DFT (r2SCAN) run on TiO2 (P3221, trigonal), uniaxial strain ∥ [1-100]: -0.8% finished: average transverse strain = 0.299 %
PBE0 run on CaSrTi2O6 (Amm2, orthorhombic), -3% biaxial strain in (001), no Poisson relaxation finished: theoretical minimum vertical band gap = 4.670 eV
rSCAN run on Cd5ZnS5Se (P31m, trigonal) finished: theoretical minimum vertical band gap = 1.540 eV
DFT-PBE run on W2TeSe3, two-dimensional crystal finished: m_h* (harmonic average over directions) = 0.474 mₑ
r2SCAN+rVV10 run on PtNiGe2 (Pmn21, orthorhombic), (001) plane strained biaxially by +1% finished: electronic DOS in a window of about ±0.2 eV centered on the Fermi energy = 0.300 states/eV per atom
SevenNet-l3i5 (machine-learned potential) run on Cs2LiScCl6 (Fm-3m, cubic), under 4 GPa finished: atomic volume = 24.6 Å3/atom; vs expt.: Cs2LiScCl6 (R-3m) at ambient pressure: volume 27.66 Å³/atom (diffraction)
DFT-PBEsol run on KCdSb (P4/nmm, tetragonal), uniaxial strain ∥ [110]: -0.75% finished: strain energy E_s = 0.194 meV/atom, stress along the uniaxial loading direction (positive for tension) = -0.271 GPa
hybrid DFT (HSE06) run on Ba2ZrTiO6 (P4/mmm, tetragonal) finished: theoretical E_g = 3.73 eV; vs expt.: Ba2ZrTiO6 (alloy, Pm-3m): band gap 3.3 eV (diffuse reflectance)
PBE+D3 run on half-Heusler MgAuSn (F-43m, cubic), uniaxial strain ∥ [110]: +2.4% finished: atomic volume = 23.0 Å3/atom; vs expt.: unstrained MgAuSn (F-43m): volume 21.95 Å³/atom (diffraction)
PET-OMat-S (machine-learned potential) run on Cd4ZnS2Te3 (R3m, rhombohedral) finished: E_f = -0.50 eV per atom
DFT-PBEsol run on GdCo2 (F-43m, cubic) finished: atomic volume = 14.4 Å3/atom
DFT-PBEsol run on YTaO4 (P-4m2, tetragonal) (remark: doubtful) finished: cell parameter along the c axis = 5.340 Å
DFT (LDA) run on Co3NiSi8 (Cmmm, orthorhombic) finished: atomic volume = 12.4 Å3/atom
DFT (LDA) run on rock-salt HfN (Fm-3m), +1% biaxial strain in the (001) plane finished: mass per unit volume = 14.14 g/cm^3, average nearest-neighbor distance = 2.225 Å, shortest N–neighbor distance in the first coordination shell = 2.225 Å, maximum first-shell bond length around nitrogen = 2.254 Å, ε_⊥ (normal to the (001) plane) = -0.324 %; vs expt.: unstrained HfN (Fm-3m): density 13.8 g/cm³
hybrid DFT (HSE06) run on K3Ta2NbO9 (P4/mmm, tetragonal) finished: theoretical E_g = 2.89 eV
GFN1-xTB (tight binding) run on SiGe (Ama2, orthorhombic), uniaxial strain ∥ [100]: +0.8% (remark: without LO-TO splitting) finished: highest optical phonon frequency at Γ = 424 cm⁻¹; vs expt.: Si0.5Ge0.5 (diamond-type random alloy, Fd-3m): highest zone-centre phonon 490 cm⁻¹ (film, 300 K, Raman scattering)
DFT (LDA) run on PbBi (P4/mmm), -3% biaxial strain in the (110) plane, other dimensions held finished: electronic DOS in a window of about ±0.2 eV centered on the Fermi energy = 0.517 states/eV per atom, avg. Fermi velocity v_F = 11.19 10⁵ m/s
B3LYP run on Mo2S3Te (P3m1, trigonal), uniaxial strain ∥ [0001]: -0.75% finished: theoretical E_g = 1.05 eV
PET-OMat-S (machine-learned potential) run on GeSiO4 (P-421m), +1.2% biaxial strain in the (001) plane finished: atomic volume = 9.0 Å3/atom
LAK run on RhPtAl2 (P4/mmm, tetragonal) finished: theoretical E_g = 0.00 eV
DFT (LDA) run on PtOTe (P3m1, trigonal) (remark: doubtful: it includes the strain energy of another functional's geometry) finished: E_f = -0.37 eV per atom
DFT-PBE run on KYPt2Sb2 (Pmm2, orthorhombic) finished: E_f = -0.66 eV per atom
MACE-MPA-0 (machine-learned potential) run on Cs2TaNbO6 (Fm-3m, cubic) finished: E_f = -2.43 eV per atom
SevenNet-l3i5 (machine-learned potential) run on Ir2ZnC2 (I4/mmm, tetragonal) (remark: doubtful: it relaxed to a cell whose proportions differ from the given one's by over 8%) finished: atomic volume = 11.7 Å3/atom